Computed values

[MACE-MPA-0+D3(BJ) (machine-learned potential)] ordered Sn₀.₂Si₀.₈C (P3m1, no. 156), +0.5% (112̄0) biaxial strain (remark: without LO-TO splitting): top optical phonon = 836 cm-1
[PBE+U] Na6TiCrO7 (Pc): lattice constant a = 5.969 Å, lattice constant b = 8.517 Å, lattice constant c = 10.83 Å, β of the conventional cell = 123.2 °
[rev-vdW-DF2] ordered PbSe₀.₅Te₀.₅ (C2/m, no. 12): energy of formation = -0.43 eV/atom
[mBJ] HfN₂OSi (Cm, no. 8): calculated band gap = 4.51 eV
[PET-OMat-S (machine-learned potential)] Si₈TaTi₃ (Cm, no. 8): energy of formation = -0.50 eV/atom
[DFT (PBE)] In₂NP (P4̄m2, no. 115) (remark: without LO-TO splitting): top optical phonon = 417 cm-1
[MACE-MPA-0+D3(BJ) (machine-learned potential)] AgNO3 (R3c), -2% uniaxial strain along [0001] (remark: doubtful: it relaxed to a cell whose proportions differ from the given one's by over 8%): volume = 12.9 Å³/atom; vs experiment: unstrained AgNO3 (Pbca): volume 12.97 Å³/atom (diffraction)
[DFT (PBE)] NbO₆Sr₂Zr (P4/mmm, no. 123): density of states within about 0.2 eV of the Fermi level = 0.258 states/eV per atom